Computed values

hexagonal TaNbMo2Co12 in No. 187 was studied in PET-OMat-S (machine-learned potential), where its shear modulus (VRH average) equals 114.8 GPa, its modulus of elasticity (Hill average) equals 294.8 GPa, its elastic stiffness coefficient c11 equals 394.4 GPa, its elastic stiffness coefficient c12 equals 173.0 GPa, its elastic stiffness coefficient c13 equals 122.2 GPa and its elastic stiffness coefficient c33 equals 420.3 GPa.

Within DFT (PBE), rhombohedral Rb5MnGe8 in No. 166 is found to have a volume of 33.6 Å^3/atom.

rhombohedral LaLuAl2O6 in No. 155 (biaxially strained by +2.4% in the (0001) plane) was studied in DFT (r2SCAN), where its volume equals 10.8 Å^3/atom.

Measurements on SrCr2As2 (I4/mmm) find an ordered moment of 1.9 μB (for Cr, give or take 0.1, at 12 K, by neutron diffraction, on a polycrystal). Within DFT (PBE), tetragonal SrCr2As2 in No. 139 (+3.6% strain along [001], no Poisson relaxation) is found to have an average DOS within approximately ±0.2 eV of the Fermi level of 0.680 states/eV per atom, a maximum site-projected spin moment of 2.548 μB, an elastic strain energy of 6.373 meV atom⁻¹ and a uniaxial stress (+ tensile, − compressive) of 2.867 GPa.

tetragonal Sr2ZrTiO6 in No. 87 was studied in DFT (PBE) (remark: without LO-TO splitting), where its highest optical phonon frequency at Γ equals 783 1/cm.

hexagonal LiAgC12 in No. 191 was studied in DFT (r2SCAN) (remark: doubtful: it relaxed to a cell whose proportions differ from the given one's by over 8%), where its volume equals 11.6 Å^3/atom.

Experimentally, GeBi2Te4 (R-3m) at ambient pressure has a band gap of 0.2 eV. Within r2SCAN+rVV10, rhombohedral GeBi2Te4 in No. 166 (at 8 GPa) (remark: doubtful: the gap is so narrow that the bands may be crossed or inverted) is found to have a calculated E_gap of 0.14 eV.

Within DFT (PBEsol), PtCu5 in Cmmm is found to have a calculated E_gap of 0.00 eV.